DFT results

InGaAsP in R3m by r²SCAN => formation energy -0.4 eV atom⁻¹
KAg3In2 in Cmcm by phonons alone in PBEsol, at 300 K => 300 K mean free path of conduction electrons 7.7 nm
NaCl-type scandium arsenide, at: L by r2SCAN, harmonic => softest optical mode frequency at the Γ point (r2SCAN, negative for an unstable mode) 234 cm⁻¹, max. phonon frequency at q = 0 (r2SCAN, without NAC) 234 cm⁻¹, softest cell-doubling zone-boundary phonon in r2SCAN (imaginary frequencies given as negative) 112 cm⁻¹, frequency of the most unstable phonon mode from r2SCAN (negative, or 0 if all modes are stable) 0 cm⁻¹, maximum phonon energy ħω_max (r²SCAN) 294 cm⁻¹, average phonon frequency ⟨ω⟩ calculated with r2SCAN 187 cm⁻¹
Sr2MgH6 in P-3 by r2SCAN+rVV10 => mean atomic volume 12 Å^3/atom
MgCd2ZnSe4 in I-4 by r2SCAN+rVV10 => ρ_calc 5.00 g/cm^3, energy above the lowest-energy combination of other phases 11 meV per atom, cohesive energy Ec 3.04 eV atom⁻¹
Ruddlesden-Popper Ba2SnO4 in I4/mmm by strained cells' stresses (r2SCAN) => P-wave modulus M as provided to AMSET 185 GPa
Mg7Au2In in P4/mmm by r2SCAN+rVV10 => ρ_calc 5.50 g/cm^3, energy above the lowest-energy combination of other phases 100 meV per atom, cohesive energy Ec 2.55 eV atom⁻¹, density of states at the Fermi level 0.30 per eV per atom
(10-1)-oriented yttrium oxyorthogermanate surface in C2/c by r2SCAN+rVV10 => surface energy γ 1.2 J/m²
Ti4GaSn in P-6m2 by r²SCAN => ρ_calc 6.12 g/cm^3, energy above the lowest-energy combination of other phases 41 meV per atom, cohesive energy Ec 4.54 eV atom⁻¹, density of states at the Fermi level 0.61 per eV per atom
Cu3AsS4 in Pmn21 by r2SCAN+rVV10 => mean atomic volume 18 Å^3/atom [measured: volume 18.46 Å³/atom (diffraction)]
Cu2CoO3 in Pmmn by r²SCAN => ρ_calc 6.44 g/cm^3, energy above the lowest-energy combination of other phases 151 meV per atom, cohesive energy Ec 4.35 eV atom⁻¹
Bi2MgMnO6 in R3 by derived from displacements and Berry phases for the dielectric response (r2SCAN+U) => average frequency of the IR-active modes 118 cm⁻¹